DFT results

Within RPBE, the Ba-Pt-In compound BaPtIn (#187) is found to have an electronic DOS in a window of about ±0.2 eV centered on the Fermi energy of 0.745 states/eV per atom and a ⟨vF⟩ of 4.434 10⁵ m/s.
Within PBE+D3, cesium oxide (Cs2O) (#166) (remark: doubtful: it relaxed to a cell whose proportions differ from the given one's by over 8%) is found to have a V/N of 33.1 A^3/atom. Experiment gives it a volume of 33.10 Å³/atom (diffraction).
Within DFT (PBE), the Ta-Ru-Ag compound TaRu2Ag (#225) (at a pressure of 15 GPa) is found to have a V/N of 14.8 A^3/atom.
indium gallium nitride (In3GaN4) (#156) was studied in r2SCAN meta-GGA, where its theoretical VBM–CBM gap equals 0.28 eV.